crystal & symmetry & case & method & remark & highest zone-center phonon frequency [cm-1] & measured \\
\hline
monoclinic RbLiPb2S3 & Cm, monoclinic & - & DFT-PBEsol & without LO-TO splitting & 393 & - \\
rhombohedral ordered In0.5Al0.5S & R-3m, rhombohedral & - & DFT-PBEsol & without LO-TO splitting & 391 & - \\
tetragonal MnRh2In & P4/mmm, tetragonal & +2% equibiaxial strain in (001) & DFT-PBEsol & without LO-TO splitting & 242 & - \\
orthorhombic BaGe3S4 & Cmmm, orthorhombic & - & DFT-PBEsol & without LO-TO splitting & 278 & - \\
hexagonal ReO3 & P6/mmm, hexagonal & constrained to the WO3 lattice & DFT-HSE06 & without LO-TO splitting & 864 & - \\
Cd3Sn3S4Se2 & C2/m & - & PET-MAD-S 1.6 (machine-learned potential) & without LO-TO splitting & 228 & - \\
trigonal Ti2N2O & P-3m1, trigonal & - & DFT-HSE06 & without LO-TO splitting & 693 & - \\
monoclinic TiZn2Al5 & C2/m, monoclinic & - & MACE-MPA-0 (machine-learned potential) & doubtful; without LO-TO splitting & 316 & - \\
tetragonal CaAuMg3 & I4mm, tetragonal & - & DFT-PBEsol & without LO-TO splitting & 270 & - \\
tetragonal MgSc2Fe & P4/mmm, tetragonal & +2% equibiaxial strain in (001) & DFT-PBEsol & without LO-TO splitting & 287 & - \\
monoclinic Co4Pd3Fe2 & C2/m, monoclinic & - & DFT-PBEsol & without LO-TO splitting & 260 & - \\
HfTaAl & P63/mmc & - & DFT-PBEsol & without LO-TO splitting & 343 & - \\
rock-salt ScN & Fm-3m, cubic & +1% equibiaxial strain in (001) & DFT-r2SCAN & without LO-TO splitting & 326 & ScN (Fm-3m): highest zone-centre phonon 340.7 cm⁻¹ (film, spectroscopic ellipsometry) \\
rhombohedral Au4AgCuAl2 & R-3m, rhombohedral & - & MACE-MPA-0 (machine-learned potential) & without LO-TO splitting & 199 & - \\
MgNb2C & R3m & - & SevenNet-0 (machine-learned potential) & without LO-TO splitting & 614 & - \\
trigonal La2Y3ScO9 & P3m1, trigonal & - & SevenNet-0+D3(BJ) (machine-learned potential) & without LO-TO splitting & 607 & - \\
CdZnSe2 & P3m1 & -3.6% biaxial strain in the (0001) plane & DFT-PBEsol & without LO-TO splitting & 219 & - \\
trigonal Pb2Sc2S3Po2 & P-3m1, trigonal & - & rVV10 & without LO-TO splitting & 285 & - \\
tetragonal Ta3As4 & I4/mmm, tetragonal & - & MACE-MPA-0 (machine-learned potential) & without LO-TO splitting & 240 & - \\
Na2PtO3 & C2/m & - & MACE-MPA-0 (machine-learned potential) & without LO-TO splitting & 529 & - \\
monoclinic C3H5AuClN & P2_1/m, monoclinic & under 1 GPa pressure & HSE06+D3(BJ) & without LO-TO splitting & 3178 & - \\
YI3 & P63/m & - & DFT-PBEsol & without LO-TO splitting & 176 & - \\
Ga2SeTe2 & R-3m & - & rVV10 & without LO-TO splitting & 160 & - \\
monoclinic C6H8O2 & C2/c, monoclinic & - & PET-OMat-S+D3(BJ) (machine-learned potential) & without LO-TO splitting & 3110 & - \\